r²SCAN run on CsKCO3 in #194 finished: calculated VBM–CBM gap = 4.79 eV
rev-vdW-DF2 run on ordered GeBr0.5Cl3.5 in #6 finished: calculated VBM–CBM gap = 2.84 eV
HSE run on SrCuTeF in #129 finished: calculated VBM–CBM gap = 2.52 eV
HSE run on NiGeS in Pca21 finished: calculated VBM–CBM gap = 0.39 eV
r²SCAN run on Ti2NbRe in #225 finished: calculated VBM–CBM gap = 0.00 eV
GW (G0W0 from r2SCAN) run on Rb2AgScF6 in #148, start: r²SCAN finished: calculated VBM–CBM gap = 6.87 eV
r²SCAN run on CdI2-type palladium ditelluride finished: calculated VBM–CBM gap = 0.00 eV; vs lab value: band gap = 0 eV (a metal, no gap)
r²SCAN run on MgNb2B4 in Immm finished: calculated VBM–CBM gap = 0.00 eV
DD-RSH-CAM with spin-orbit coupling run on Ti(SeO3)2 in #205 finished: calculated VBM–CBM gap = 5.90 eV
HSE run on silver antimony diselenide in #227 finished: calculated VBM–CBM gap = 0.54 eV; vs lab value: AgSbSe2 (Fm-3m): band gap = 0.58 eV (298 K)
HSE run on ZrGe2O6 in #162 finished: calculated VBM–CBM gap = 5.37 eV
evGW0 run on lithium tetrahydridoborate in #62 finished: calculated VBM–CBM gap = 10.99 eV